C12H4N2S2 (P-1): theory against experiment

### Volume
| source | value | notes |
|---|---|---|
| expt. | 12.47 Å³/atom | 150 K, diffraction |
| r2SCAN+D3(BJ) | 12.13 Å³/atom | calculated |
| rVV10 | 12.09 Å³/atom | calculated |
| r2SCAN+rVV10 | 11.98 Å³/atom | calculated |
| HSE06+D3 | 12.86 Å³/atom | calculated |